[DFT (PBEsol)] NbNi (space group P21/m): lowest optical phonon at the zone centre (negative if imaginary) = 99.12 cm⁻¹
[PET-OMat-S+D3(BJ) (machine-learned potential)] CsI4K2Rb (space group P2/m): lowest optical phonon at the zone centre (negative if imaginary) = 22.02 cm⁻¹
[DFT (r2SCAN)] Ag4Zn2InGa (space group Cmmm), +1.5% uniaxial strain along [001], other dimensions held: lowest optical phonon at the zone centre (negative if imaginary) = 19.40 cm⁻¹
[DFT (PBEsol)] β-Ge3N4 (space group P63/m), at 15 GPa: lowest optical phonon at the zone centre (negative if imaginary) = 48.83 cm⁻¹, mean electronic relative permittivity = 4.933, long-wavelength refractive index (mean over directions) = 2.221, birefringence (extraordinary less ordinary index) = 0.029 [measured: Ge3N4 (Fd-3m) at ambient pressure: refractive index 2.4 (Brillouin scattering combined with laser ultrasonics)]
[PET-OMat-S (machine-learned potential)] CNbSiTi (space group P-3m1): lowest optical phonon at the zone centre (negative if imaginary) = 106.1 cm⁻¹
[DFT (r2SCAN)] VNi5 (space group C2/m), +1.5% uniaxial strain along [001]: lowest optical phonon at the zone centre (negative if imaginary) = 180.7 cm⁻¹
[DFT (PBEsol)] CuNi2Zn5 (space group I4/mmm): lowest optical phonon at the zone centre (negative if imaginary) = 79.53 cm⁻¹, resistivity from phonons at 300 K (in the basal plane) = 6.892 μΩ cm, resistivity from phonons at 300 K (along c) = 6.027 μΩ cm, electron-phonon coupling constant λ = 0.271, electrons' mean free path at 300 K = 12.67 nm
[MACE-MPA-0 (machine-learned potential)] O4WY (space group Cmmm): lowest optical phonon at the zone centre (negative if imaginary) = 91.15 cm⁻¹
[DFT (r2SCAN)] GaVZr (space group P4/nmm), at the lattice parameters of ZrVSi: lowest optical phonon at the zone centre (negative if imaginary) = 119.4 cm⁻¹
[DFT (r2SCAN)] Cd4MgTe5 (space group I-4m2): lowest optical phonon at the zone centre (negative if imaginary) = 29.91 cm⁻¹
[MACE-MPA-0 (machine-learned potential)] dihafnium sulfide (space group P63/mmc), +2.4% biaxial strain in (10-10), no Poisson relaxation: lowest optical phonon at the zone centre (negative if imaginary) = 59.01 cm⁻¹
[hybrid DFT (HSE06)] Sc2TiZn (space group P4/mmm): lowest optical phonon at the zone centre (negative if imaginary) = 146.3 cm⁻¹
[DFT (PBEsol)] GeInF5 (space group C2/c) (remark: doubtful: it relaxed to a cell whose proportions differ from the given one's by over 8%): lowest optical phonon at the zone centre (negative if imaginary) = 26.63 cm⁻¹, mean electronic relative permittivity = 2.754, long-wavelength refractive index (mean over directions) = 1.659
[hybrid DFT (HSE06)] C2NbTi (space group R3m): lowest optical phonon at the zone centre (negative if imaginary) = 195.4 cm⁻¹
[DFT (PBEsol)] BaHgSe2 (space group Amm2), [100] axis strained uniaxially by +1%: lowest optical phonon at the zone centre (negative if imaginary) = 25.86 cm⁻¹
[DFT (PBEsol)] Cd2Zn2S3Se (space group Amm2): lowest optical phonon at the zone centre (negative if imaginary) = 40.07 cm⁻¹
[DFT (PBEsol)] Sr2ZrO4 (space group Pbam): lowest optical phonon at the zone centre (negative if imaginary) = 80.95 cm⁻¹, mean lattice thermal conductivity at 300 K = 6.412 W/(m K), mean lattice thermal conductivity at 300 K with a single isotope of each element = 6.439 W/(m K)
[DFT (r2SCAN)] Cd4Ge3SiSr4 (space group I4mm), at the lattice parameters of Ca4Cd4SiGe3: lowest optical phonon at the zone centre (negative if imaginary) = 71.37 cm⁻¹
[MACE-MPA-0 (machine-learned potential)] LuO6Sc3 (space group R3): lowest optical phonon at the zone centre (negative if imaginary) = 152.8 cm⁻¹
[DFT (r2SCAN)] Be4KLi2NaP4 (space group C2/m): lowest optical phonon at the zone centre (negative if imaginary) = 100.2 cm⁻¹, mean electronic relative permittivity = 6.999, long-wavelength refractive index (mean over directions) = 2.646
[hybrid DFT (HSE06)] Au2Cs3I (space group Immm), [001] axis strained uniaxially by -3%: lowest optical phonon at the zone centre (negative if imaginary) = 26.17 cm⁻¹
[DFT (PBEsol)] potassium monouranate (space group I4/mmm): lowest optical phonon at the zone centre (negative if imaginary) = 92.00 cm⁻¹, mean electronic relative permittivity = 3.847, long-wavelength refractive index (mean over directions) = 1.961, birefringence (extraordinary less ordinary index) = -0.277
[PET-OMat-S+D3(BJ) (machine-learned potential)] Be2Cd2HgS5 (space group R3m): lowest optical phonon at the zone centre (negative if imaginary) = 19.22 cm⁻¹
[DFT (PBEsol)] L11 PtCu (space group R-3m), +4.5% biaxial strain in the (11-20) plane, other dimensions held: lowest optical phonon at the zone centre (negative if imaginary) = 86.65 cm⁻¹